Calculated properties

Compound; Symmetry; System; experiment; Theory; Remark; Volume per atom [A^3/atom]
FeGe2; Fmmm; -; -; DFT (PBE); -; 14
HfZrSnGeO8; Pm; -0.5% uniaxial strain along [001]; -; PET-OMat-S (machine-learned potential); -; 12
CaMg₄Nd; F-43m; -; -; r2SCAN meta-GGA; not the ground state; 28
Ta₅V₂C₆Si; R3m; -; -; r2SCAN meta-GGA; -; 11
TiMoS2Te2; P-6m2; +1% biaxial strain in the (0001) plane; -; rev-vdW-DF2; -; 22
C40 tungsten disilicide; -; -; WSi2 (I4/mmm): volume 13.48 Å³/atom (diffraction); PET-OMat-S+D3(BJ) (machine-learned potential); -; 13
Ti₃Ta₃Al₂C₄; P-3m1; -; -; MACE-MPA-0 (machine-learned potential); -; 13
LiCuTi4S8; F-43m; -; -; GFN1-xTB (tight binding); -; 17
Sn₂Ge₃S₅; C2/m; -; -; DFT (PBEsol); -; 21
TaNbP₂; Imm2; -; -; DFT (PBE); -; 16
NaLaSn₂O₆; Fm-3m; at 5 GPa; -; SevenNet-l3i5 (machine-learned potential); -; 13
Th2Ge; I4/mcm; -; -; r2SCAN meta-GGA; -; 28